| crystal | space group | case | measured | theory | remark | result |
|---|---|---|---|---|---|---|
| MoGe2 | - | (001)-oriented film, about 12 Å thick, with Al for the outermost Ge | - | DFT-PBE | - | N(E) within ~0.2 eV of E_F 0.778 states/eV per atom |
| MoN | #194 | Ti_Mo (site 1 of 2), 1 in 16 | - | DFT-PBEsol | - | ΔE_sub -3.15 eV |
| Pb2SeS | #123 | - | - | PET-OMAD-S (machine-learned potential) | - | VRH shear modulus G 23.62 GPa; VRH Young's modulus 61.22 GPa; mixing energy relative to PbS and PbSe in the Fm-3m structure 11.08 meV per atom; polycrystalline Poisson's ratio ν (Hill average) 0.296; longitudinal wave velocity of the polycrystalline aggregate 3.183 km/s; v_t (polycrystal) 1.713 km/s |
| AlGa2B3P6 | #8 | - | - | DFT-PBE | - | average volume per atom 16.1 Å³ per atom |
| Na2S | - | (111)-oriented film, about 11 Å thick | - | HSE06@PBE | - | EA 1.42 eV |
| V2CrTa3C6 | #174 | - | - | LDA (VWN) | doubtful: it includes the strain energy of another functional's geometry | mixing energy relative to VTaC2 and CrTaC2 in the P-6 structure -18.05 meV per atom |
| B1 PbSe | - | - | volume = 28.67 Å³/atom (298 K, diffraction) | PET-MAD-S 1.6 (machine-learned potential) | - | average volume per atom 29.6 Å³ per atom |
| Al2BAs3 | #156 | Ge_B (site 2 of 2), 1 in 6 | - | SevenNet-l3i5 (machine-learned potential) | - | ΔE_sub -1.38 eV |
| HfNb2TiO8 | #35 | - | - | DFT (r2SCAN) | doubtful: it includes the strain energy of another functional's geometry | formation energy from the elements -3.10 eV atom⁻¹ |
| SnSiO4 | #65 | N_O (4-fold site), 1 in 16 | - | DFT-PBEsol | - | ΔE_sub 4.39 eV |
| VW2 | - | (001)-oriented film, about 13 Å thick ({110} on the underlying cubic axes), with Re for the outermost W | - | WC | - | N(E) within ~0.2 eV of E_F 0.601 states/eV per atom |
| InGaS3 | R3c | neutral Ga vacancy, 40-atom cell, from the pure elements | - | DFT-PBEsol | doubtful | defect formation enthalpy ΔH_f 4.54 eV |
| GaAl3PAs3 | Cm | (010) surface, 8.0 Å film | - | SCAN | - | EA 4.17 eV |
| Hf3Ti2N5 | #12 | C_N (site 1 of 3), 1 in 15 | - | DFT-PBE | - | N(E) within ~0.4 eV of E_F 0.370 states/eV per atom |
| Rb2BrI | #123 | S_I, 1 in 8 | - | HSE03 | - | calculated max. energy gap near E_F 2.921 eV; calculated HOMO-LUMO energy gap ΔE_HL 1.592 eV; total magnetic moment per cell 1 μB; maximum local spin moment 0.507 μB |
| Ga3Al3Sb5P | Cm | - | - | DFT-PBEsol | - | hole effective mass m_h* harmonically averaged over directions 0.112 m_e; mixing energy relative to GaAlP2 and GaAlSb2 in the Cm structure 36.60 meV per atom |
| In2NSb | #160 | (11-20) surface, 5.8 Å film | - | DFT-PBEsol | - | N(E) within ~0.2 eV of E_F 0.223 states/eV per atom |
| AuCuSn2 | P-3m1 | - | - | RPBE | doubtful: it includes the strain energy of another functional's geometry | formation energy from the elements 0.03 eV atom⁻¹ |
| WSiC2 | #156 | (11-20) surface, 9.3 Å film | - | DFT-PBEsol | - | E_vac − E_F 4.62 eV |
| LaPtSb | #216 | Cd_Sb, 1 in 8 | - | DFT-PBE | - | ΔE_sub 1.65 eV |
| Ga2AlP3 | Imm2 | - | - | DFT-PBE | - | average volume per atom 20.9 Å³ per atom |
| AlGa3As4 | #8 | (010) surface, 9.9 Å film | - | HSE06@PBE | - | EA 3.65 eV |
| ScTaFeCo | P4mm | (110) surface, 8.7 Å film | - | DFT-PBE | - | nearest-neighbor distance averaged over all atoms 2.527 Å; slab thickness d between the centres of the outermost atoms 6.954 Å; shortest interatomic distance 2.400 Å |
| bcc Fe | Im-3m | (001) surface, 12.7 Å film | - | DFT-PBEsol | - | net magnetic moment μ 2.47 μB per atom |